Computed values

formula & symmetry & case & method & remark & result & measured \\
\hline
(100) Au$_3$In$_4$Sn$_2$ surface & I$\bar{4}$m2, #119 & 9.3 Å film & HSE06 hybrid DFT & - & workfunction 4.3 eV & - \\
SrPb$_2$F$_6$ & Immm, #71 & - & DFT (PBEsol) & - & wavenumber of the lowest-lying optical phonon at the Brillouin zone centre (negative if imaginary) 54.64 cm-1 & - \\
HfTiSi$_4$ & Pmma, #51 & neutral hydrogen at an interstitial site, 48-atom cell & r2SCAN meta-GGA & - & N(E) within ~0.4 eV of E$_F$ 0.278 states/eV per atom & - \\
Ti$_5$Se$_8$ & C2/m, #12 & sulfur dopant on a selenium site (site 3 of 3), 1 in 16 & r2SCAN meta-GGA & - & substitution energy -0.4 eV & - \\
cubic SrTiO3 & Pm-3m & Ni substituting for Ti, 25% Ni & GW (G0W0@r²SCAN) & - & calculated largest gap near E$_F$ 1.819 eV; calculated energy separation between the highest filled and lowest empty states 1.819 eV & undoped SrTiO3 (Pm-3m): band gap = 3.2 eV (powder, photoelectrochemical photocurrent spectrum) \\
(110) Fe$_4$ZnGa surface & C2/m, #12 & 3.5 Å film & DFT-LDA & - & N(E) within ~0.2 eV of E$_F$ 1.103 states/eV per atom; DOS spin polarization near E$_F$ -54.44 %; largest local magnetic moment (spin contribution) 2.489 μ_B & - \\
RhSbO$_4$ & P2$_1$/c, #14 & - & SevenNet-l3i5 (machine-learned potential) & - & heat of formation -1.1 eV/atom & - \\
ScCo$_4$Sn$_2$Ge$_4$ & I$\bar{4}$2m, #121 & - & HSEsol & - & calculated band gap 0.0 eV & - \\
(010) In$_2$GaP$_2$Sb surface & Imm2, #44 & 12.5 Å film & mBEEF & - & EA 3.9 eV & - \\
Zr$_3$SnO$_8$ & Immm, #71 & - & vdW-DF-C09 & doubtful: it includes the strain energy of another functional's geometry & heat of formation -3.1 eV/atom & - \\
Ti$_2$WTa$_2$C$_5$ & R$\bar{3}$m, #166 & neutral titanium vacancy, 40-atom cell, from the pure elements & HSE06 hybrid DFT & doubtful: it includes the strain energy of another functional's geometry & formation energy E$_f$ 6.3 eV & - \\
TaIr$_2$Ga & - & thin film exposing the (100) face, about 8 Å thick ({110} on the underlying tetragonal axes), with Cd for the outermost Ga & r2SCAN meta-GGA & doubtful & N(E) within ~0.2 eV of E$_F$ 0.699 states/eV per atom & - \\
WMo & Amm2, #38 & - & DFT (PBEsol) & - & calculated band gap 0.0 eV & - \\
(11$\bar{2}$0) Li$_3$CuCl$_4$ surface & R3m, #160 & 5.7 Å film & r2SCAN meta-GGA & - & surface formation energy 0.2 J/m2 & - \\
(100) Sc$_2$RuZn$_4$ surface & P4/nmm, #129 & 10.0 Å film & HISS & - & calculated band gap 0.0 eV & - \\
(010) Bi$_3$InSe$_6$ surface & P2$_1$/m, #11 & 6.2 Å film & N12 & - & calculated direct gap E$_g$,dir 1.163 eV & - \\
orthorhombic SiS2 & Ibam & Rh substituting for Si, 25% Rh & HSE06 hybrid DFT & doubtful & calculated largest gap near E$_F$ 1.224 eV & - \\
NiZnGeO$_4$ & Cmcm, #63 & fluorine dopant on an oxygen site (3-fold site), 12.5% F & PBEsol+U & not the ground state; doubtful: the moment doesn't fit the electron count, so bands are partly filled on this k-mesh & total magnetic moment per cell 3.125 μ_B; largest local magnetic moment (spin contribution) 1.755 μ_B & - \\
(10$\bar{1}$0) BaLaTe$_2$ surface & R$\bar{3}$m, #166 & 8.0 Å film & DFT (PBEsol) & - & surface formation energy 0.8 J/m2 & - \\
LaFeAl4 & Pmma & (001) surface, 6.9 Å film & AM05 & - & N(E) within ~0.2 eV of E$_F$ 0.836 states/eV per atom; DOS spin polarization near E$_F$ -12.14 %; largest local magnetic moment (spin contribution) 1.187 μ_B & - \\
Na4Al2Sc2Te5Se3 & Cm & - & PET-OMat-S (machine-learned potential) & - & bulk modulus B$_0$ 34 GPa & - \\
La$_2$NiAu$_3$Ge$_4$ & P$\bar{4}$m2, #115 & neutral germanium vacancy (site 2 of 3), 30-atom cell & AM05 & - & N(E) within ~0.4 eV of E$_F$ 0.525 states/eV per atom & - \\
(110) PdAl$_4$Si surface & I4$_1$/amd, #141 & 6.3 Å film & r2SCAN meta-GGA & - & workfunction 4.5 eV & - \\
TaFe$_4$Zn & F$\bar{4}$3m, #216 & neutral nitrogen at an interstitial site, 24-atom cell, from the pure elements & OFR2 & doubtful: it includes the strain energy of another functional's geometry & formation energy E$_f$ 0.4 eV & - \\